Calculated properties

Formula, Symmetry, System, Method, Remark, Result, experiment
GePd₂Sb, "Pmc2₁, #26", -, PET-OMAD-S (machine-learned potential), -, "G_Hill 37.98 GPa; E_VRH 102.9 GPa; Poisson's ratio (Hill) 0.355; polycrystalline longitudinal sound velocity 4.217 km/s; speed of sound (shear waves, polycrystal) 2.001 km/s; elastic-constant Debye temperature TD 256.6 K", -
Cu₂Se₃Si, "Imm2, #44", -, GGA-PBEsol, without LO-TO splitting, ω_max(Γ) 414 cm-1, -
CGe₇, "Pm, #6", -, HSE, without LO-TO splitting, ω_max(Γ) 626 cm-1, -
HfS₃SeZr, "Pm, #6", +1% uniaxial strain along [001], HSE06+D3, -, computed direct band gap 1.712 eV; strain energy 0.981 meV per atom; uniaxial normal stress (compression negative) 1.271 GPa, -
Cs3Rb3H3BrCl2, Cm, -, GGA-PBEsol, -, mean atomic volume 34.2 Å³/atom, -
SeTeV, "C2/m, #12", -, HSE, -, highest spin moment of any atom 1.629 μ_B, -
AlGa₂InO₆, "R-3, #148", -0.75% biaxial strain in the (0001) plane, r²SCAN, -, lowest zone-center optical phonon frequency (negative if imaginary) 115.3 cm-1; mean high-frequency relative permittivity 3.689; isotropically averaged refractive index n(λ → ∞) 1.921; birefringence Δn (ne − no) -0.147, -
NiPtV₆, "Pm-3, #200", -, r²SCAN, without LO-TO splitting, ω_max(Γ) 314 cm-1, -
GaN₄Sb₃, "P3m1, #156", -, MACE-MPA-0 (machine-learned potential), -, E_f 0.40 eV/atom, -
C₂Zr₃, "C2/m, #12", -, optB86b-vdW, doubtful: it includes the strain energy of another functional's geometry, E_f -0.86 eV/atom, -
Al₅N₂PSb₂, "Cm, #8", -, r²SCAN, -, density of electronic states g(E) within roughly 0.4 eV on either side of the Fermi level 0.165 states/eV per atom; highest zone-center phonon frequency of the computed cell 636.2 cm-1, -
BrCdHO, "P6₃mc, #186", +4.5% biaxial strain in the (0001) plane, AM05, -, computed energy gap 1.60 eV, -
Al₂Pd₉Sn, "P-3m1, #164", -, HISS, -, bulk modulus B 172 GPa, -
Cd₂HgSSe₃Zn, "Pmm2, #25", "+2.4% biaxial strain in the (001) plane, other dimensions held", PET-MAD-S 1.6 (machine-learned potential), -, lowest zone-center optical phonon frequency (negative if imaginary) 29.90 cm-1, -
IrCuZnAl, I-4m2, -, r²SCAN, without LO-TO splitting, ω_max(Γ) 304 cm-1, -
Cs2TiBr4Cl2, I4/mmm, -, HSE, -, computed energy gap 2.59 eV, -
Ir₅Ni, "P4/mmm, #123", +2% biaxial strain in the (110) plane, r²SCAN, without LO-TO splitting, ω_max(Γ) 228 cm-1, -
Ag₂LiNbS₃Se, "Cm, #8", -, PET-OMat-S (machine-learned potential), -, mean atomic volume 28.5 Å³/atom, -
tetragonal cadmium diphosphide, -, -, r²SCAN, without LO-TO splitting, ω_max(Γ) 468 cm-1, "highest zone-centre phonon 465.7 cm⁻¹ (single crystal, infrared reflectance)"
AlInLa₂O₆, "R-3, #148", -, SevenNet-0 (machine-learned potential), doubtful: the cell is unstable against strain in DFT, bulk modulus B 148 GPa, -
C₂HfSb₂Sc₃, "P3m1, #156", -, SevenNet-l3i5 (machine-learned potential), -, E_f -0.79 eV/atom, -
Pt3SSe5, R3, -, r²SCAN, doubtful: it includes the strain energy of another functional's geometry, E_f -0.45 eV/atom, -
PtS₃Se₃Zr₂, "P3m1, #156", -, SCAN+rVV10, -, mean atomic volume 22.8 Å³/atom, -
GaIn₂P₃, "P3m1, #156", -0.75% biaxial strain in the (0001) plane, r²SCAN, -, mean atomic volume 23.6 Å³/atom, -
Ti4GaSiN2, P-6m2, -, GGA-PBEsol, -, intrinsic resistivity at 300 K 23.0 micro-ohm cm, -
LiYTe2, P-3m1, -, SCAN+rVV10, -, conduction-band effective mass 0.48 m0, -
AlLaSn, "P4/nmm, #129", -, optB86b-vdW, -, mean atomic volume 26.6 Å³/atom, -
PtSnTi₆, "Pm-3, #200", -, GGA-PBEsol, -, lowest zone-center optical phonon frequency (negative if imaginary) 108.4 cm-1; λep 0.642; electronic mean free path ℓ at 300 K 2.156 nm, -
PdIn2, Fm-3m, -, MACE-MPA-0 (machine-learned potential), -, G_Hill 22.66 GPa; E_VRH 61.09 GPa; elastic stiffness c11 88.87 GPa; elastic stiffness c12 56.01 GPa; elastic stiffness c44 28.10 GPa; Poisson's ratio (Hill) 0.348, -
TiCoCuAl, Pmm2, -, PET-OMat-S (machine-learned potential), -, bulk modulus B 136 GPa, -
Ag₂Cu₂Te₄Ti, "I-42m, #121", +0.75% biaxial strain in the (001) plane, HSE, -, out-of-plane strain normal to (001) -0.749 %, -
Bi₃In₄Sb, "P-43m, #215", -, rev-vdW-DF2, -, mean atomic volume 38.4 Å³/atom, -